Compound & Symmetry & Case & Functional & Atomic volume [Å³/atom] & experimental value \\
\hline
Ru₂RhNiAl₄ & No. 25 & -2% uniaxial strain along [100] & HSE06 & 13 & - \\
ordered HfS₂Br₁.₅Cl₀.₅ & No. 1 & - & rVV10 & 26 & - \\
ZrSe₂I₂ & No. 12 & -1% biaxial strain in the (001) plane & r2SCAN+D3(BJ)-ATM & 33 & - \\
ordered Mg₀.₅Hg₀.₅S₀.₂₅Te₀.₇₅ & No. 160 & - & MACE-MPA-0 (machine-learned potential) & 33 & - \\
W₂N & No. 194 & +1.5% biaxial strain in the (10-10) plane & PET-MAD-S 1.6 (machine-learned potential) & 12 & - \\
rutile GeO₂ & - & -1% uniaxial strain along [110] & PBEsol & 9 & unstrained GeO2 (P42/mnm): volume 9.20 Å³/atom (diffraction) \\
RbKGaF₅ & No. 47 & - & PET-MAD-S 1.6 (machine-learned potential) & 18 & - \\
CdZn₅S₄Se₂ & No. 156 & at 0.5 GPa & PET-OMat-S (machine-learned potential) & 22 & - \\
ordered HgS₀.₆Se₀.₄ & No. 160 & - & PBEsol & 27 & - \\
Mg4STe3 & Cm & - & LDA & 30 & - \\
SrN₆ & No. 70 & at 7.5 GPa & PBEsol & 13 & - \\
Zr₂CrN & No. 166 & - & HSE06 & 17 & - \\
Nb2TaMo3 & P4mm & - & r2SCAN & 17 & - \\
ZnInGaSe₂STe & No. 1 & - & r2SCAN & 27 & - \\
SrAsH & P21/m & - & HSE06 & 22 & - \\
TiMnCoSn & No. 216 & +1.5% biaxial strain in the (001) plane & r2SCAN & 14 & - \\
ordered Ga₀.₅Al₀.₅As₀.₅Sb₀.₅ & No. 156 & -3.6% biaxial strain in the (0001) plane & mBEEF & 24 & - \\
Cu₂PbTe₃ & No. 44 & - & SOGGA & 29 & - \\
LaGe₂Al₂ & No. 139 & - & vdW-DF3-opt2 & 20 & LaGe2Al2 (P-3m1): volume 22.43 Å³/atom (diffraction) \\
Mg₂SiTe₂Se₂ & No. 42 & - & r2SCAN & 31 & - \\
V₂Rh₃ & No. 71 & at 12 GPa & HSE06 & 13 & - \\
ordered Mg₀.₂Zn₀.₈Se & No. 119 & - & r2SCAN+D4 & 23 & - \\
Y2ZrScP2 & Immm & +1.6% biaxial strain in the (001) plane & LDA & 20 & - \\
BaMgSbF & No. 129 & - & PET-MAD-S 1.6+D3(BJ) (machine-learned potential) & 25 & - \\